Task: estimate the revTPSS result for Sn (Cmcm).
Answer: V/N 38.0 Å³/atom
In experiments on Sn (I41/amd), the volume is 27.06 Å³/atom (298 K, diffraction).

Q: What does PET-OMAD-S+D3(BJ) (machine-learned potential) give for Li2Ag2TiS4 (I-42m)?
A: The C44 is 14.76 GPa, the Poisson's ratio (Voigt–Reuss–Hill average) is 0.284, the polycrystalline longitudinal sound velocity is 3.914 km s⁻¹, the transverse sound velocity v_t of the polycrystalline aggregate is 2.151 km s⁻¹ and the θ_D from elastic constants is 269.0 K.

Q: What does HSE06+D3 give for As2O3 (R3m)?
A: The calculated lowest direct band-gap energy E_dir is 4.535 eV.
In experiments on As2O3 (monoclinic, P21/c), the band gap is 4.0 eV.

Task: estimate the r²SCAN result for CaBiAsO6 (P312).
Answer: V/N 13.1 Å³/atom

Task: estimate the PET-OMat-S (machine-learned potential) result for wolframite-type ScTaO4.
Answer: V/N 12.0 Å³/atom

Q: What does HSE give for SrAs3 (C2/m)?
A: The V/N is 25.8 Å³/atom.

Q: What does vdW-DF-C09 give for SrCaSb (I4/mmm) (at 8 GPa)?
A: The V/N is 28.3 Å³/atom.

Task: estimate the MEAM (force field) result for Ti (P6/mmm) (-1.5% uniaxial strain along [0001]) (remark: without LO-TO splitting).
Answer: maximum zone-center phonon frequency (no LO-TO splitting) 252 cm⁻¹